Simulation summary

monoclinic LiO3Ru [P21/m, monoclinic]; hybrid DFT (HSE06) (remark: doubtful: it includes the strain energy of another functional's geometry); formation energy per atom -1.12 eV/atom
orthorhombic Co2N (dicobalt nitride) [Pnnm, orthorhombic], +1.6% biaxial strain in the (001) plane; mBEEF; volume 8.9 Å³ per atom [observed: unstrained Co2N (Pnnm): volume 9.52 Å³/atom (diffraction)]
fluorite-type PtAl2 [Fm-3m], -2.4% uniaxial strain along [001]; hybrid DFT (HSE06); volume 17.0 Å³ per atom [observed: unstrained PtAl2 (Fm-3m): volume 17.20 Å³/atom (diffraction)]
hexagonal AsC2SbTi4 [P-6m2, hexagonal]; DFT (PBEsol) (remark: without LO-TO splitting); ω_max(Γ) 602 cm⁻¹